DFT results

orthorhombic TcRhAlSi in Pmma, #51; r²SCAN; atomic volume: 13 Å³ per atom
Cu₂O grown at 1020 °C (anion share 0.25) with Li at a doping level of 10^19 cm⁻³; HSE06 defect energies in mass-action equilibrium (remark: a lower limit); log₁₀(solubility/cm⁻³): 21.50
C14 Ta₂Ni₃Si; r²SCAN; magnetic moment: 0.5 μB/atom
monoclinic KClO₃; r2SCAN+rVV10; atomic volume: 16 Å³ per atom; vs observed: volume = 17.05 Å³/atom (diffraction)
orthorhombic La₂RhPtH in Amm2, #38; r2SCAN+rVV10; atomic volume: 20 Å³ per atom
H–Si–NH–Si(O)(O)–Br dimers at −1% strain; Quantum ESPRESSO (PBE, equivalent core); core-level shift (CLS) of N 1s: -0.11 eV
H in Al with 2500 ppm of Sc impurities at 150 °C; PBE with harmonic solubility and trapping; common logarithm of the apparent Sieverts' law solubility coefficient in mol/(m³ √Pa): -7.97
trigonal Lu₂Pt in P-3m1, #164; r²SCAN; enthalpy of formation: -0.8 eV atom⁻¹
hexagonal Zr₃Mn₃SiAs₂ in P-62m, #189; r²SCAN; atomic volume: 17 Å³ per atom
rhombohedral KCa(N₃)₃ in R-3m, #166; r2SCAN+U, at the ground state's structure; estimated energy gap from the Eu²⁺ 5d level to the bottom of the conduction band: 0.78 eV
hexagonal NaSrAs (10-10) in P-62m, #189; HSE06, with the vacuum from r2SCAN+rVV10; HSE06-calculated ionization energy (IE): 2.93 eV; HSE06 electron affinity: 1.33 eV
cubic Ca₂Ir (331) in Fm-3m, #225; GGA-PBE; vacuum work function: 2.8 eV